Computed values

At the r²SCAN level, CaYPt<sub>4</sub>In<sub>2</sub> (space group P-6m2) shows a unit cell dimension a of 4.551 Å, a cell length c of 9.043 Å, a ρ<sub>calc</sub> of 11.66 g/cc and an average distance from each atom to its closest neighbor of 2.808 Å.
At the r²SCAN+D3(BJ) level, PS2 (space group C2) shows a unit cell dimension a of 13.70 Å, a b of 4.237 Å, a cell length c of 11.54 Å, a ρ<sub>calc</sub> of 2.286 g/cc, an average distance from each atom to its closest neighbor of 2.109 Å and a lattice angle β of the conventional cell of 124.4 degrees.
At the r²SCAN level, Cs<sub>3</sub>H<sub>2</sub>F (space group Fmmm) shows a unit cell dimension a of 6.215 Å, a b of 6.215 Å, a cell length c of 18.65 Å, a ρ<sub>calc</sub> of 3.870 g/cc, an average distance from each atom to its closest neighbor of 3.062 Å and a mean Cs–neighbor distance (6 nearest neighbors) of 3.108 Å.
According to r²SCAN, ZrZn<sub>5</sub> (space group P2/m) has a unit cell dimension a of 4.033 Å, a b of 4.125 Å, a cell length c of 5.985 Å, a ρ<sub>calc</sub> of 7.402 g/cc, an average distance from each atom to its closest neighbor of 2.664 Å and a mean Zr–neighbor distance (12 nearest neighbors) of 2.851 Å.
According to r²SCAN, Ba<sub>3</sub>SrTa<sub>2</sub>O<sub>9</sub> (space group P-3m1) has a unit cell dimension a of 5.962 Å, a cell length c of 7.572 Å, a ρ<sub>calc</sub> of 7.164 g/cc, an average distance from each atom to its closest neighbor of 2.182 Å and a mean Ta–neighbor distance (6 nearest neighbors) of 2.013 Å. When it is measured, a = 5.95, c = 7.47 Å (powder).
At the r²SCAN level, Ti2AlN (space group C2/m) shows a unit cell dimension a of 5.146 Å, a b of 2.972 Å, a cell length c of 7.102 Å, a ρ<sub>calc</sub> of 4.308 g/cc, an average distance from each atom to its closest neighbor of 2.269 Å and a mean Al–neighbor distance (12 nearest neighbors) of 2.912 Å. Experimentally, Ti2AlN (P63/mmc) has a density of 4.31 g/cm³ (ceramic).
According to r²SCAN, Sn4S7Se (space group R3m) (at 3 GPa) has a unit cell dimension a of 7.300 Å, a cell length c of 17.72 Å, a ρ<sub>calc</sub> of 4.742 g/cc, an average distance from each atom to its closest neighbor of 2.565 Å, a shortest Se–X distance (X in the first shell) of 2.664 Å and a maximum first-shell Se–neighbour separation r<sub>max</sub> of 2.664 Å.
According to r²SCAN, TiSi<sub>3</sub>C<sub>4</sub> (space group Amm2) (biaxially strained by -1% in the (001) plane) has a unit cell dimension a of 3.101 Å, a b of 6.252 Å, a cell length c of 8.995 Å, a ρ<sub>calc</sub> of 3.431 g/cc, an average distance from each atom to its closest neighbor of 1.896 Å and a shortest C–X distance (X in the first shell) of 1.865 Å.
According to HSE, PbRuTeO<sub>6</sub> (space group P312) (at 5 gigapascals) has a unit cell dimension a of 5.199 Å, a cell length c of 5.230 Å, a ρ<sub>calc</sub> of 7.214 g/cc, an average distance from each atom to its closest neighbor of 1.994 Å, a shortest Pb–X distance (X in the first shell) of 2.511 Å and a maximum first-shell Pb–neighbour separation r<sub>max</sub> of 2.511 Å.
At the HSE level, CdZnSi<sub>2</sub>SbP<sub>3</sub> (space group P1) (at 2 gigapascals) shows a unit cell dimension a of 5.622 Å, a b of 5.706 Å, a cell length c of 6.629 Å, a ρ<sub>calc</sub> of 4.323 g/cc, an average distance from each atom to its closest neighbor of 2.330 Å and a shortest Si–X distance (X in the first shell) of 2.246 Å.
According to r²SCAN, SrYZn<sub>2</sub>Ga<sub>2</sub> (space group P-3m1) has a unit cell dimension a of 4.457 Å, a cell length c of 7.791 Å, a ρ<sub>calc</sub> of 5.535 g/cc and an average distance from each atom to its closest neighbor of 2.792 Å.
At the r²SCAN level, Pb<sub>3</sub>SnO<sub>6</sub> (space group R-3) shows a unit cell dimension a of 5.930 Å, a cell length c of 14.19 Å, a ρ<sub>calc</sub> of 9.639 g/cc, an average distance from each atom to its closest neighbor of 2.178 Å, a shortest Sn–X distance (X in the first shell) of 2.070 Å and a maximum first-shell Sn–neighbour separation r<sub>max</sub> of 2.070 Å.